When HfZnO3 (R32) (+1.5% uniaxial strain along [0001]) is calculated with DFT (PBEsol), the volume is 11.7 Å³/atom.
We ran r2SCAN meta-GGA on TiWO5 (I4mm) (in the SnWO5 lattice) and found that its mean distance to the nearest neighbour is 1.882 Å and its mean distance from the Ti site to its 5 nearest neighbours is 1.947 Å.
We ran DFT (PBE) on Mn3Sb (Pm-3m) and found that its volume is 13.8 Å³/atom.
When Nb2SSe3 (P-3m1) (in the Mo2SSe3 lattice) is calculated with PBE+D3(BJ), the mean distance to the nearest neighbour is 2.524 Å and the mean distance from the Nb site to its 6 nearest neighbours is 2.536 Å.
When GaAl2N3 (P63mc) is calculated with DFT-LDA, the density is 4.346 g/cm³, the mean distance to the nearest neighbour is 1.893 Å, the lattice constant a is 3.114 Å and the lattice constant c is 15.08 Å.
When H4AsF (P63mc) is calculated with DFT (PBEsol) (remark: doubtful), the hole mass (harmonic mean over directions) is 3.887 m_e.
When Ga3PAsSb (Imm2) ((001) in-plane biaxial strain of +1%, no out-of-plane cell relaxation) is calculated with PET-OMat-S+D3(BJ) (machine-learned potential), the energy relative to the unstrained cell is 2.092 meV/atom and the mean in-plane stress, positive in tension is 1.365 GPa.
When CsCl-type potassium bromide (in the TlBr lattice) is calculated with optB88-vdW (remark: without LO-TO splitting), the highest zone-center phonon frequency is 93 cm-1. In the lab, KBr (Fm-3m) shows a highest zone-centre phonon of 115 cm⁻¹ (film, far-infrared transmission).
We ran DFT (PBE) on Nb4V2BC4 (C2/m) and found that its net magnetic moment is 0.00 μB/atom.
We ran DFT (PBE) on yttrium orthoaluminate (Pnma) and found that its volume is 10.4 Å³/atom. Experimentally, YAlO3 (P63/mmc) has a volume of 12.34 Å³/atom (diffraction).
When GaAl2B2As5 (Imm2) (-2% uniaxial strain along [100]) is calculated with r2SCAN meta-GGA (remark: without LO-TO splitting), the highest zone-center phonon frequency is 623 cm-1.
When Ga5P2As3 (Cm) (+1.5% uniaxial strain along [100]) is calculated with GFN1-xTB (tight binding), the volume is 23.5 Å³/atom.
When a sheet of PdTa2S5Se (+3% uniaxial strain along a shortest lattice vector) is calculated with DFT (PBEsol), the calculated band gap is 0.00 eV.
We ran DFT (PBEsol) on Co4GeSi3 (R3) and found that its formation energy is -0.61 eV/atom.
When a nanosheet of tin(IV) selenide is calculated with HSE06 hybrid DFT, the calculated smallest direct gap is 1.864 eV.
We ran HSE06@PBE on GaAl2BAs4 (Cm) and found that its calculated band gap is 0.93 eV.